DFT results

Formula  Symmetry  Case  Method  Remark  Result  observed
WRuO5  P4/nmm, no. 129  -  MACE-MPA-0 (machine-learned potential)  doubtful: it relaxed to a cell whose proportions differ from the given one's by over 8%  bulk modulus 88 GPa  -
CoRh  R-3m, no. 166  (11-20) biaxial strain, ε = -2%  DFT (PBEsol)  -  net moment 0.86 μB/atom  -
wurtzite ZnSe  P63mc  -  Stillinger-Weber (force field)  -  lowest optical phonon at the zone centre (negative if imaginary) 77.07 cm⁻¹  -
ordered Sn0.25Ge0.75  P3m1, no. 156  +1.5% shear deformation between [1-100] and [0001]  GFN1-xTB (tight binding)  -  energy relative to the unstrained cell 0.408 meV/atom; shear stress 0.332 GPa  -
AlMn2GdAs  I4mm, no. 107  -  DFT (PBEsol)  -  net moment 2.17 μB/atom  -
PbCu2O2  C2/c, no. 15  -  SevenNet-0 (machine-learned potential)  -  volume 15.5 Å³/atom  volume = 15.08 Å³/atom (diffraction)
SnTiCa2O6  P4/mmm, no. 123  -  SCAN  -  volume 12.2 Å³/atom  -
TiZrS2Se2  P3m1, no. 156  -  MACE-MPA-0+D3(BJ) (machine-learned potential)  without LO-TO splitting  top optical phonon 324 cm-1  -